formula & space group & case & method & remark & result & experimental value \\
\hline
double perovskite Ca3WO6 & - & (100) in-plane biaxial strain of +1.2% & hybrid DFT (HSE06) & without LO-TO splitting & top zone-centre optical mode 820 cm-1 & unstrained Ca3WO6 (P21/c): highest zone-centre phonon = 811 cm⁻¹ (powder, Raman) \\
W2InGaO8 & Imm2 & at 6 GPa & WC & - & average DOS within approximately ±0.4 eV of the Fermi level 0.439 states/eV per atom & - \\
BaPdCdGa & R3m, no. 160 & +2% strain applied along the [0001] axis & DFT (r2SCAN) & - & volume 27 Å^3/atom & - \\
RbKLi2Se2 & P4mm, no. 99 & (110) in-plane biaxial strain of -1.5% & MACE-MPA-0 (machine-learned potential) & - & volume 25 Å^3/atom & - \\
CoNi2Si3P6 & C2, no. 5 & - & DFT (r2SCAN) & - & calculated VBM–CBM gap 0.0 eV & - \\
HgZn4Te5 & I-4m2 & - & hybrid DFT (HSE06) & without LO-TO splitting & top zone-centre optical mode 195 cm-1 & - \\
SrBiAsO6 & P312, no. 149 & - & SG4 & - & average electronic part of the relative permittivity 4.168; orientationally averaged refractive index in the long-wavelength limit 2.042; signed birefringence (nε − nω) -0.368 & - \\
GaSb & P42/mnm & - & vdW-DF-C09 & - & calculated VBM–CBM gap 0.0 eV & GaSb (phase not stated): band gap = 0.7 eV (single crystal, 298 K, E0 transition, optical measurement) \\